Simulation summary

## Ni2Se3 (R-3c), (0001) surface, slab thickness = 7.8 Å
HSE06 hybrid DFT results
work function: 5.2 eV

## Au6InSb (Pmm2)
r2SCAN meta-GGA results
density of states within about 0.4 eV of the Fermi level: 0.269 states/eV per atom

## Ca3Ag2Ge4 (C2/m), gallium incorporated on the germanium sublattice (Ga_Ge) (3-fold site), substitution level 1/12
optB88-vdW results
density of states within about 0.4 eV of the Fermi level: 0.385 states/eV per atom

## CaAgCu4 (I-4m2)
r2SCAN meta-GGA results
bulk modulus: 100 GPa

## Hf2ZrN4 (Cmcm), neutral hafnium antisite on the zirconium site (Hf_Zr), 42-atom supercell, elemental reference states
GGA-PBEsol results
formation energy: 0.0 eV

## CdSnO3 (cadmium metastannate) (R3c), (11-20) surface, slab thickness = 11.1 Å
r2SCAN meta-GGA results
computed smallest direct gap: 1.251 eV
lab value: bulk CdSnO3 (Pnma): optical gap = 3.0 eV (at an unstated temperature)

## Ta2WSi2 (P4/mbm), (100) surface, slab thickness = 13.1 Å
HSE06 hybrid DFT results
computed band gap: 0.0 eV

## In2GaTeSe2 (Cm), two-dimensional crystal, 1-layer
r²SCAN+D3(BJ) results
remark: doubtful
ionization potential: 5.7 eV

## AgAl8 (I4/mmm), (101) surface, 10.9 Å film
r2SCAN meta-GGA results
surface energy: 1.1 J/m²

## Au6Cu5In (P2/m), (001) surface, slab thickness = 13.3 Å
r2SCAN meta-GGA results
density of states within about 0.2 eV of the Fermi level: 0.265 states/eV per atom

## AgIn8 (I4/mmm), (100) surface, slab thickness = 9.8 Å
r2SCAN meta-GGA results
density of states within about 0.2 eV of the Fermi level: 0.355 states/eV per atom

## Zr8Au (I4/mmm), (100) surface, slab thickness = 14.3 Å
GGA-PBEsol results
density of states within about 0.2 eV of the Fermi level: 1.329 states/eV per atom

## Pb5SnS6 (C2/m), (010) surface, 18.7 Å film
r²SCAN+rVV10 results
electron affinity: 3.9 eV

## BaCaHgBi2 (Cmc21), (010) surface, slab thickness = 9.3 Å
GGA-PBEsol results
ionization potential: 2.2 eV

## TiIn (Pmma), (110) surface, slab thickness = 10.2 Å
r²SCAN+SOC results
density of states within about 0.2 eV of the Fermi level: 0.919 states/eV per atom

## Ti2PdSi2 (C2/m), tin incorporated on the silicon sublattice (Sn_Si) (next to 3 Pd, 1 Si and 5 Ti), substitution level 1/12
GGA-PBEsol results
substitution energy: 2.1 eV

## MgZn3Se3Te (P3m1), (11-20) surface, 10.3 Å film
GGA-PBEsol results
electron affinity: 3.7 eV

## V4ZnC2S (P-6m2)
PBEsol+DMFT results
largest lasting moment of a d shell in the paramagnet: 0.176 μB
largest instantaneous moment of a d shell: 1.811 μB

## Ca2YCu2 (P4/mbm), neutral interstitial oxygen (O_i), 30 atoms per supercell
r²SCAN-L results
density of states within about 0.4 eV of the Fermi level: 0.700 states/eV per atom

## SrMn2F6 (C2/m), gold incorporated on the manganese sublattice (Au_Mn), substitution level 1/8
DD-RSH-CAM results
remark: not the ground state
computed widest gap near the Fermi level: 3.158 eV
computed gap between filled and empty levels: 1.878 eV
net spin moment of the cell: 36 μB
largest spin moment on one atom: 4.495 μB

## CuO (copper monoxide) (P42/mmc), silicon incorporated on the oxygen sublattice (Si_O), substitution level 1/16
r2SCAN meta-GGA results
substitution energy: 3.0 eV

## MgV2O6 (magnesium metavanadate) (C2/m)
GGA-PBEsol results
formation energy: -2.5 eV per atom
lab value: formation enthalpy = -2200 kJ/mol (298 K, Kubaschewski's thermochemical tables)

## Cu8Sn (I4/mmm), (100) surface, slab thickness = 7.8 Å
r²SCAN+D3(BJ) results
remark: doubtful
density of states within about 0.2 eV of the Fermi level: 0.327 states/eV per atom

## Zr3Ru2Sn3 (P-62m)
PET-OMat-S (machine-learned potential) results
volume: 20 Å³ per atom

## Zr5Zn (P4/mmm), (110) surface, slab thickness = 4.5 Å
HSE06 hybrid DFT results
computed band gap: 0.0 eV

## Ti4In3, (0001)-oriented slab, film thickness ca. 12 Å, {0001} surface in the underlying hexagonal setting, Mg substitution at the outermost In positions
HSE06 hybrid DFT results
density of states within about 0.2 eV of the Fermi level: 0.443 states/eV per atom
spin polarisation near the Fermi level: -15.46 %
largest spin moment on one atom: 1.807 μB

## Sr2CrTaO6 (I4/m)
r²SCAN+rVV10 results
remark: not the ground state
largest spin moment on one atom: 2.501 μB

## Ca2Mg6Y (P6/mmm), (10-10) surface, slab thickness = 7.9 Å
optPBE-vdW results
remark: doubtful
density of states within about 0.2 eV of the Fermi level: 1.174 states/eV per atom

## Ti2CrAg (P4/mmm), Fe substituting for Cr, 25% Fe
GGA-PBEsol results
density of states within about 0.4 eV of the Fermi level: 0.976 states/eV per atom

## FePt4Pd, (101)-oriented slab, roughly 11 Å in thickness, outermost Pt sites occupied by Ni
HSE06 hybrid DFT results
remark: doubtful
work function: 4.4 eV

## HgZnSeTe (Pm), neutral vacancy on the tellurium sublattice (V_Te) (next to 3 Hg and 1 Zn), 24 atoms per supercell
TPSSh results
computed widest gap near the Fermi level: 0.966 eV
computed gap between filled and empty levels: 0.966 eV

## Ru4Cu3O12 (Im-3), tin incorporated on the ruthenium sublattice (Sn_Ru), 25% Sn substitution
r²SCAN+rVV10 results
density of states within about 0.4 eV of the Fermi level: 0.561 states/eV per atom